Simulation summary

Compound & Space group & Case & Theory & Remark & Result & observed \\
\hline
orthorhombic Hg$_3$MgSe$_4$ & Pmm2, no. 25 & - & evGW0@r2SCAN & - & theoretical band gap 0.4 eV & - \\
CoMn7B4 & Amm2 & - & DFT-PBEsol & doubtful & density of states within about 0.4 eV of the Fermi level 1.007 states/eV per atom; spin polarisation near the Fermi level 17.61 %; largest spin moment on one atom 1.009 μB & - \\
tetragonal AgAuPd$_6$ & P4/mmm, no. 123 & - & DFT-r2SCAN & - & bulk modulus 170 GPa & - \\
potassium chloroaurate & C2/c, No. 15 & with the lattice vectors of RbAuCl$_{4}$ & DFT-r2SCAN & - & mean distance to the nearest neighbour 2.484 Å; mean distance from the K site to its 10 nearest neighbours 3.488 Å & - \\
tetragonal ZnCdMg$_2$Te$_4$ & I$\bar{4}$2m, no. 121 & +2% biaxial strain in the (001) plane, other dimensions held & DFT-HSE06 & - & theoretical band gap 2.3 eV & - \\
trigonal HgCd$_2$MgTe$_4$ & P3m1, no. 156 & P3m1 order with 40% unlike pairs & BEEF-vdW & - & energy relative to the P3m1 order with 20% unlike pairs -0.966 meV/atom & - \\
tetragonal Sc$_2$Cs$_2$As$_2$O & I4/mmm, no. 139 & - & SCAN+rVV10 & doubtful: it includes the strain energy of another functional's geometry & energy of formation -1.7 eV per atom & - \\
wurtzite CdS & P63mc & +1% uniaxial strain along [1-100] & DFT-r2SCAN & - & volume 26 Å³ per atom & unstrained CdS (P63mc): volume = 25.12 Å³/atom (diffraction) \\
orthorhombic Ta$_3$N$_5$ & Cmcm, no. 63 & - & DFT-r2SCAN & - & hole mass (harmonic mean over directions) 0.554 m_e & - \\
tetragonal Al$_4$Ga$_2$P$_3$Sb$_3$ & P$\bar{4}$m2, no. 115 & P-4m2 order with 22% unlike pairs & DFT-r2SCAN & - & energy of formation -0.4 eV per atom & - \\
trigonal VMnInF$_6$ & P312, no. 149 & -2.4% uniaxial strain along [11-20] & PBEsol+U & - & net moment 0.8 μB per atom & - \\
MgVO3 & Cmcm & +2.4% biaxial strain in the (100) plane, other dimensions held & CAM-B3LYP & - & largest spin moment on one atom 1.013 μB & - \\